Formula	Symmetry	System	experiment	Method	Remark	Result
N4Ta2TiZr	Pmm2	-	-	AM05	-	mean atomic volume 10.5 Å^3/atom
InAl5AsSb5	P3m1	-1.5% biaxial strain in the (11-20) plane	-	DFT-PBEsol	-	minimum optical phonon frequency ω_min at the Γ point (imaginary modes negative) 29.17 cm^-1
Al2CrGa2	Fmmm	-	-	DFT-HSE06	-	Hill shear modulus 75.69 GPa; polycrystalline Young's modulus (Hill) 181.8 GPa; highest Gamma-point phonon wavenumber of the calculated cell 433.9 cm^-1; ν (Hill average) 0.201; polycrystalline longitudinal sound velocity 6.617 km s⁻¹; shear sound speed (polycrystalline) 4.048 km s⁻¹
Mg2PbSiSb4	I-4	-	-	DFT-PBEsol	-	enthalpy of formation 0.00 eV per atom
CdMg	P4/mmm	-	-	DFT-r2SCAN	doubtful	average Fermi velocity 12.91 10⁵ m/s
Mg3ZnO4	P4/nmm	-1.5% biaxial strain in the (001) plane	-	PET-OMAD-S (machine-learned potential)	-	average κL at 300 K 17.45 W m⁻¹ K⁻¹; phonon thermal conductivity perpendicular to the c-axis at 300 K 19.76 W m⁻¹ K⁻¹; lattice thermal conductivity in the c direction at 300 K 12.84 W m⁻¹ K⁻¹; orientation-averaged phonon thermal conductivity at 300 K for isotopically pure material 18.26 W m⁻¹ K⁻¹
KNbS2	P-6m2	-	-	MACE-MPA-0+D3(BJ) (machine-learned potential)	-	bulk modulus B0 91 GPa
AuLaO2	R-3m	+1.5% isotropic strain within the (0001) plane	-	DFT-HSE06	-	minimum optical phonon frequency ω_min at the Γ point (imaginary modes negative) 81.80 cm^-1
Hg6MgSe5Te2	R3m	-	-	PET-OMAD-S+D3(BJ) (machine-learned potential)	-	minimum optical phonon frequency ω_min at the Γ point (imaginary modes negative) 10.53 cm^-1
SrHfNb2O8	P-3m1	-	-	TM	-	mean atomic volume 16.8 Å^3/atom
AgCuGa2S2Te2	C2	-	-	N12	-	highest Gamma-point phonon wavenumber of the calculated cell 313.4 cm^-1
Ta2O5	C2/m	+1% biaxial strain in the (100) plane	unstrained Ta2O5 (Pmmm): volume 12.73 Å³/atom (diffraction)	r2SCAN+D3(BJ)-ATM+SOC	-	mean atomic volume 17.2 Å^3/atom
LiLuOS	P4/nmm	-	-	HSE06+BSE	-	n(589 nm) with excitonic effects 2.463
Sn2Sb2Te3Se2	Cm	-	-	MACE-MPA-0 (machine-learned potential)	-	highest Gamma-point phonon wavenumber of the calculated cell 149.9 cm^-1
CaSn2S3	P-3m1	-	-	DFT-PBEsol	without LO-TO splitting	highest Γ-point phonon frequency 255 cm^-1
AgAlO2	I-42d	-	AgAlO2 (P63/mmc): volume 11.09 Å³/atom (diffraction)	DFT-PBEsol	-	mean atomic volume 12.5 Å^3/atom
AlN2STi4	P-6m2	-	-	WC	-	enthalpy of formation -1.65 eV per atom
F5ScSr	P-1	-	-	DFT-PBEsol	-	enthalpy of formation -3.81 eV per atom
Al2Ti3	R-3m	-	-	SCAN+rVV10	-	computed band-gap energy 0.00 eV
Y8Ru2CoNi	P422	-	-	DFT-HSE06	-	DOS near EF (about ±0.4 eV) 0.825 states/eV per atom; highest Gamma-point phonon wavenumber of the calculated cell 186.7 cm^-1; formation energy referenced to the I422 phases of Y4RuCo and Y4RuNi -2.060 meV atom⁻¹
MgTiZn	P4/nmm	-	-	DFT-HSE06	-	mean atomic volume 17.7 Å^3/atom
MoVTe4	P-6m2	-4.5% uniaxial strain along [1-100]	-	B3LYP	doubtful	computed band-gap energy 1.07 eV
LaIrIn5	P4/mmm	-	-	DFT-PBEsol	-	mean atomic volume 23.6 Å^3/atom
MnRhPtAl	F-43m	-	-	PET-OMat-S (machine-learned potential)	without LO-TO splitting	highest Γ-point phonon frequency 269 cm^-1